Simulation summary

Calculations on Sn6C5Ge in P31m with DFT (r2SCAN) yield a mean electron effective mass of 0.06 electron masses.

Calculations on ordered Hf0.5Zr0.5GeO4 in C222 with SevenNet-l3i5 (machine-learned potential) yield a shear modulus (Hill average) of 52.68 GPa and a Young's modulus (Hill average) of 142.8 GPa.

Calculations on rock-salt AgBr in Fm-3m (-0.5% biaxial strain in the (111) plane) with GFN1-xTB (tight binding) yield an energy relative to the unstrained cell of 0.109 meV/atom and a mean in-plane stress, positive in tension of -0.135 GPa.

With DFT (r2SCAN), we obtain for indium trifluoride in R-3c (at 15 gigapascals) a change in volume of -19.67 %.

Calculations on BaLaBiCl8 in C2 (-1% uniaxial strain along [010]) with DFT-PBEsol (remark: doubtful) yield a mean electron effective mass of 0.94 electron masses.

With DFT-PBEsol, we obtain for K2AuBiI6 in Fm-3m a volume of 42 Å³ per atom.

Calculations on AgInCr4Se8 in F-43m (-2.25% equibiaxial strain in (111), other strain components zero) with MACE-MPA-0 (machine-learned potential) yield an energy relative to the unstrained cell of 11.15 meV/atom and a mean in-plane stress, positive in tension of -3.664 GPa.

With GW (G0W0 from PBE), we obtain for chalcopyrite beryllium silicon nitride in I-42d (+1.6% axial strain in the [001] direction) a theoretical smallest direct gap of 5.150 eV.

Calculations on LiZn3 in Fm-3m with DFT-PBE yield a volume of 14 Å³ per atom.

With PBE+D3, we obtain for Se in P3121 (-1.5% biaxial strain in the (0001) plane) a volume of 25 Å³ per atom. Experiment gives unstrained Se (P3121) a volume of 26.10 Å³/atom (diffraction).

With DFT (r2SCAN), we obtain for Ba2ZrNbO6 in P4/mmm (initial symmetry P4/mmm) a formation energy of -3.3 eV per atom.

With LAK, we obtain for Sr2HgH6 in I4/mmm (remark: doubtful: it includes the strain energy of another functional's geometry) a formation energy of -0.2 eV per atom.

Calculations on VPt3 in Pm-3m with DFT (LDA) yield an elastic constant C12 of 229.6 GPa, an elastic constant C44 of 161.5 GPa, a largest spin moment on one atom of 1.264 μB, a Poisson's ratio (Hill average) of 0.306, a longitudinal speed of sound in a polycrystal of 5.015 km/s and a transverse speed of sound in a polycrystal of 2.653 km/s. As measured, VPt3 (phase not stated) has an ordered moment of 1 μB (for V, 1.7 K, atomically ordered).

With DFT-PBE, we obtain for Ge2BiSbTe5 in R3m (remark: doubtful: it includes the strain energy of another functional's geometry) a formation energy of -0.1 eV per atom.

Calculations on Y3LuO6 in R3 (+1.2% biaxial strain in the (0001) plane) with DFT-PBE yield an energy relative to the unstrained cell of 3.678 meV/atom and a mean in-plane stress, positive in tension of 3.510 GPa.

With optB88-vdW, we obtain for AgCu2Sn in Amm2 ((100) in-plane biaxial strain of +1.5%) a volume of 17 Å³ per atom.

Calculations on LiCoMnO4 in Imma with PBE+U yield a largest spin moment on one atom of 3.160 μB.

Calculations on zinc-blende Si0.5Ge0.5 ((110) in-plane biaxial strain of +1.6%) with WC yield a volume of 22 Å³ per atom.

With PBEsol0, we obtain for Na4H3F in P4/mmm (shear strain of +0.75% between the [110] and [001] directions) a theoretical smallest direct gap of 6.533 eV.

With DFT (LDA), we obtain for germanium oxide in I-4m2 ((100) in-plane biaxial strain of -1%) a theoretical smallest direct gap of 4.098 eV. Experiment gives unstrained GeO2 (rutile, P42/mnm) a band gap of 4.68 eV (10 K, optical absorption).

With WC, we obtain for TiMoN2 in P3m1 (-4.5% equibiaxial strain in (10-10), other strain components zero) a density of states within about 0.4 eV of the Fermi level of 0.376 states/eV per atom.

With DFT (LDA), we obtain for nickel monogermanide in F-43m a formation energy of 0.3 eV per atom.

With DFT (LDA), we obtain for TiZr2TaSi4 in Pmmm a density of states within about 0.2 eV of the Fermi level of 0.504 states/eV per atom.

With MACE-MPA-0 (machine-learned potential), we obtain for Cu4S3Se in P3m1 a formation energy of -0.2 eV per atom.

Calculations on HfTaPd2Si4 in Pm (+1% biaxial strain in the (100) plane) with PET-OMat-S (machine-learned potential) yield an energy relative to the unstrained cell of 1.876 meV/atom and a mean in-plane stress, positive in tension of 1.696 GPa.

With PET-OMat-S (machine-learned potential), we obtain for ScInBN3 in P-3m1 a formation energy of -0.1 eV per atom.

Calculations on ZrCrN2 in P4/mmm with DFT-PBEsol yield a formation energy of -1.1 eV per atom.

Calculations on ordered AlP0.6As0.2Sb0.2 in Cm (fixed Ga5P3AsSb cell) with DFT (LDA) (remark: doubtful: the gap is so narrow that the bands may be crossed or inverted) yield a theoretical smallest direct gap of 0.692 eV.

With PET-OMat-S+D3(BJ) (machine-learned potential), we obtain for V2Sn2S7Se in P3m1 an elastic constant C44 of 11.32 GPa.

With PBE+D3(BJ), we obtain for Mo3ReS6Se2 in P-6m2 (+1.5% axial strain in the [1-100] direction) a theoretical band gap of 0.0 eV.

Calculations on ordered ZrNiGe1.5Si0.5 in Pm with MACE-MPA-0 (machine-learned potential) (remark: without LO-TO splitting) yield a highest zone-center phonon frequency of 323 cm⁻¹.

With PBE+D3(BJ), we obtain for WMo2VS8 in Pmm2 ((001) in-plane biaxial strain of +4.5%) a volume of 18 Å³ per atom.